Computed values

Calculations on Ga2Sr3O6 (I4/mmm, No. 139) with PBEsol yield a C13 of 64.42 GPa, a C33 of 215.7 GPa, a C44 of 58.57 GPa and a Poisson's ratio (Hill) of 0.299.
With HSE06+D3(BJ), we obtain for Ga2S2BrI (Pmm2) a formation energy of -0.8 eV/atom.
With r2SCAN, we obtain for AlCd2PO2 (Cmc2_1, No. 36) a formation energy of -1.3 eV/atom.
Calculations on ordered MgSn0.5Ge0.5O3 (R3, No. 146) with r2SCAN yield a formation energy of -2.4 eV/atom.
With mTASK, we obtain for ordered Cd0.8Hg0.2Se0.2Te0.8 (R3m, No. 160) a calculated E_g (direct) of 1.011 eV.
With PBEsol, we obtain for GaAlN2 (R3m) a frequency of the lowest Γ-point optical mode (negative values denote imaginary frequencies) of 112.9 cm-1, an average high-frequency dielectric constant of 5.225, a directionally averaged long-wavelength refractive index of 2.286 and a signed birefringence (n_ε − n_ω) of -0.008. Experimentally, Al0.5Ga0.5N (alloy, P63mc) has an electronic permittivity of 4.4 (film, in the basal plane, infrared ellipsometry).
Calculations on ZnPtHfMg (F-43m, No. 216) (10 GPa) with PBEsol+SOC (remark: without LO-TO splitting) yield a top zone-centre optical mode of 303 cm-1.
Calculations on CuPdScGe2 (I-4m2, No. 119) ((001)-plane biaxial strain: -3.6%) with r2SCAN yield a lattice strain perpendicular to the (001) planes of 3.603 %.
With HSE06, we obtain for Pb5SnSiC (I-4, No. 82) a formation energy of 0.7 eV/atom.
With r2SCAN, we obtain for TlKGeCl5Br (Imm2, No. 44) a calculated density of 3.904 g cm⁻³, an avg. NN distance r_NN of 2.590 angstrom, a cell length a of 6.976 angstrom, a lattice constant b of 6.995 angstrom, a cell parameter along the c axis of 9.994 angstrom and an average distance from the K site to its 12 nearest neighbors of 3.510 angstrom.
With r2SCAN, we obtain for AlGaBAs3 (P3m1, No. 156) a calculated E_g (direct) of 0.522 eV.
Calculations on LiRh6Si4 (P-6m2) with BLYP yield a formation energy of -0.7 eV/atom.
With PBEsol, we obtain for Nb2Al3 (Fdd2) a calculated E_g of 0.0 eV.
With r2SCAN-L, we obtain for ScInRb2S4 (P-3m1, No. 164) a volume per atom of 25 Å³/atom.
With PET-OMAD-S (machine-learned potential), we obtain for ordered In0.2Ga0.4Al0.4As (Imm2, No. 44) a compression modulus of 62 GPa.
With r2SCAN, we obtain for Cd2Hg2SSe3 (Pm) a calculated density of 6.562 g cm⁻³, an avg. NN distance r_NN of 2.608 angstrom, a cell length a of 7.041 angstrom, a lattice constant b of 4.315 angstrom, a cell parameter along the c axis of 7.454 angstrom and a β (conventional cell) of 90.04 deg.
With r2SCAN, we obtain for Zn2AuAgZr2 (P-6m2, No. 187) (5 GPa) a frequency of the lowest Γ-point optical mode (negative values denote imaginary frequencies) of 86.85 cm-1.
Calculations on ordered In0.5Al0.5P0.25As0.75 (P-4m2, No. 115) ((110)-plane biaxial strain: +1%) with r2SCAN yield a frequency of the lowest Γ-point optical mode (negative values denote imaginary frequencies) of 59.33 cm-1.
With PBEsol, we obtain for Al3P2As (I-4m2, No. 119) a frequency of the lowest Γ-point optical mode (negative values denote imaginary frequencies) of 101.8 cm-1, an average high-frequency dielectric constant of 8.738 and a directionally averaged long-wavelength refractive index of 2.956.
With PET-OMat-S+D3(BJ) (machine-learned potential), we obtain for ThK2Br6 (P-31m, No. 162) ([11-20] axis strained uniaxially by -1%) (remark: without LO-TO splitting) a top zone-centre optical mode of 176 cm-1.
With PBEsol, we obtain for GaInS2Te (Cc, No. 9) a calculated E_g of 1.6 eV.
Calculations on selenium monosulfide (P1, No. 1) (+3% biaxial strain in (010), no Poisson relaxation) with r2SCAN+D3(BJ) (remark: doubtful: it relaxed to a cell whose proportions differ from the given one's by over 8%; without LO-TO splitting) yield a top zone-centre optical mode of 429 cm-1.
Calculations on MgSrBaAs2 (Cmc2_1, No. 36) with MACE-MPA-0 (machine-learned potential) yield a frequency of the lowest Γ-point optical mode (negative values denote imaginary frequencies) of 61.34 cm-1.
With HSE06, we obtain for germanium(II) telluride (Pmn2_1, No. 31) a calculated E_g (direct) of 1.185 eV.
With MACE-MPA-0 (machine-learned potential), we obtain for AlSrN (P4/nmm, No. 129) a shear modulus (VRH average) of 37.28 GPa, a modulus of elasticity (Hill average) of 93.09 GPa, a C11 of 99.39 GPa, a C12 of 39.54 GPa, a C13 of 36.24 GPa and a C33 of 136.7 GPa.
With LDA, we obtain for calcium monoselenide (P6_3/mmc, No. 194) a calculated E_g of 1.9 eV. When CaSe (NaCl type, Fm-3m) is measured, the band gap is 3.85 eV (single crystal, 2 K, indirect, X conduction band to Γ valence band).
Calculations on Si5C2Ge3 (R3m) (at 4 GPa) with optB86b-vdW yield a density of electronic states g(E) within roughly 0.2 eV on either side of the Fermi level of 0.166 states/eV per atom.
Calculations on Zn2Mg3Ca3 (P-62m, No. 189) with PBEsol (remark: without LO-TO splitting) yield a top zone-centre optical mode of 209 cm-1.
Calculations on Zn2Cu6N (Fm-3m, No. 225) with PBEsol (remark: without LO-TO splitting) yield a top zone-centre optical mode of 523 cm-1.
With r2SCAN, we obtain for TiNbZn2 (P4/mmm) (-2% uniaxial strain along [100]) a density of electronic states g(E) within roughly 0.2 eV on either side of the Fermi level of 0.622 states/eV per atom, a mean magnitude of the group velocity on the Fermi surface of 4.201 10⁵ m/s, an E_strain of 2.446 meV/atom and a uniaxial stress σ (positive in tension) of -2.540 GPa.
Calculations on CdZnSSe (P3m1) (-2.4% biaxial strain in the (0001) plane) with PBEsol yield a volume per atom of 23 Å³/atom.
Calculations on InPt2Zn (Pmm2, No. 25) ((010)-plane biaxial strain: +1%) with r2SCAN+SOC yield a density of electronic states g(E) within roughly 0.2 eV on either side of the Fermi level of 0.267 states/eV per atom, a mean magnitude of the group velocity on the Fermi surface of 10.31 10⁵ m/s, an E_strain of 2.258 meV/atom and a mean in-plane stress σ_∥ (positive = tensile) of 2.115 GPa.